Simulation summary

Q: What does SevenNet-0 (machine-learned potential) give for SnGe2O6 in C2?
A: The compression modulus is 29 GPa.

Task: estimate the DFT (PBE) result for the hcp Ru (0001) surface (film 17.2 angstroms in thickness).
Answer: average nearest-neighbor distance 2.628 Å, height difference between the highest and lowest nuclei in the film 14.90 Å and separation of the closest pair of atoms 2.596 Å

Task: estimate the r2SCAN meta-GGA result for Al-site Zn (site 2 of 2) in LaAlO$_3$ in Cmcm (on 1 of 6 sublattice sites).
Answer: total spin moment per cell 0.999 μB and maximum site-projected spin moment 0.202 μB

Q: What does DFT (PBE) give for the LiNiO$_6$I (11-20) surface in P312 (film 9.9 angstroms in thickness)?
A: The electron affinity (EA) is 7.28 eV.

Task: estimate the SCAN result for Al-site Zn (next to 8 Al, 2 Nb and 2 Ta) in ordered Ta$_{0.5}$Nb$_{0.5}$Al$_3$ in C2/m (on 1 of 18 sublattice sites).
Answer: electronic density of states near the Fermi level (within about 0.4 eV) 0.191 states/eV per atom

Task: estimate the DFT (PBEsol) result for the LiInO$_2$ (001) surface in I4$_1$/amd (film 4.6 angstroms in thickness).
Answer: average nearest-neighbor distance 2.148 Å, height difference between the highest and lowest nuclei in the film 2.391 Å and separation of the closest pair of atoms 2.125 Å

Task: estimate the DFT (PBE) result for a film with its surfaces parallel to the (001) planes of TiSi$_2$ (≈8 Å thick, Ti → Zr substitution at the outermost Ti sites).
Answer: electronic density of states near the Fermi level (within about 0.2 eV) 0.537 states/eV per atom

Q: What does DFT (PBE) give for the ordered In$_{0.5}$Al$_{0.5}$Sb (11-20) surface in R3m (film 6.7 angstroms in thickness)?
A: The electron affinity (EA) is 4.51 eV.

Q: What does PET-OMat-S (machine-learned potential) give for a neutral Zr antisite on the Ni site in C16 Zr$_2$Ni in I4/mcm (24-site supercell, μ_Ni at the Ni-rich limit)?
A: The ΔE$_f$ is 2.56 eV.

Q: What does DFT (PBEsol) give for Al$_2$InGaO$_6$ in R3 (remark: doubtful)?
A: The hole conductivity effective mass (directional harmonic mean) is 1.665 mₑ.

Q: What does B3LYP give for a neutral S antisite on the W site (next to 6 S) in WSSe in P-6m2 (24-atom supercell) (remark: doubtful)?
A: The theoretical largest energy gap near the Fermi level is 1.101 eV.
When WSSe (P3m1) is measured, the optical gap is 1.89 eV (film, 1 layer, 4 K, reflectance contrast and photoluminescence).

Task: estimate the r²SCAN+D3(BJ) result for Sb substituting for S (site 5 of 7) in W3NbS7Se in P3m1 (14.3% Sb).
Answer: a-axis length 3.222 Å, length of lattice vector c 25.53 Å, avg. dopant–NN distance (3 neighbors) 2.893 Å and relative change in mean atomic volume 2.920 %

Task: estimate the DFT (PBE) result for the 2H-Au (0001) surface (film 7.3 angstroms in thickness) (remark: doubtful: it includes the strain energy of another functional's geometry).
Answer: surface energy γ 0.62 J/m^2
In the lab, Au (Fm-3m) shows a mean surface energy of 1.39 J/m² (at melting point).

Task: estimate the r²SCAN+rVV10 result for Sb-site Sn (site 3 of 6) in Ga$_7$AsSb$_6$ in Cm (on 1 of 18 sublattice sites) (remark: doubtful).
Answer: electronic density of states near the Fermi level (within about 0.4 eV) 0.086 states/eV per atom

Q: What does HSE06@PBE give for an ultrathin sheet of TlF-I (4-layer-thick film)?
A: The theoretical band gap is 3.89 eV.

Task: estimate the revPBE result for the (001) face of VO$_2$(B) (film 6.2 angstroms in thickness) (remark: doubtful: it includes the strain energy of another functional's geometry).
Answer: surface energy γ 0.35 J/m^2